Q: What does PBE+D3(BJ) give for a neutral indium-on-copper antisite defect (InCu) (site 3 of 4) in InCu7O4 (C2/m) (24-site supercell)?
A: The computed widest DOS gap near the Fermi level EF is 0.259 eV and the computed highest occupied to lowest unoccupied eigenvalue gap is 0.259 eV.

Task: estimate the GGA-PBEsol result for a neutral potassium vacancy defect (VK) (14-fold site) in K3Au3Sb2 (R-3m) (32-site supercell).
Answer: computed widest DOS gap near the Fermi level EF 0.763 eV and computed highest occupied to lowest unoccupied eigenvalue gap 0.000 eV

Q: What does r²SCAN give for PbSnSTe (R3m)?
A: The computed widest DOS gap near the Fermi level EF is 0.447 eV and the computed highest occupied to lowest unoccupied eigenvalue gap is 0.447 eV.

Q: What does r²SCAN give for fluorine replacing oxygen (FO) in 2H-CuGaO2 (P6_3/mmc) (x_F = 6.25%)?
A: The computed widest DOS gap near the Fermi level EF is 0.798 eV and the computed highest occupied to lowest unoccupied eigenvalue gap is 0.000 eV.
When undoped CuGaO2 (Pna21) is measured, the band gap is 1.47 eV (powder, diffuse reflectance absorption edge).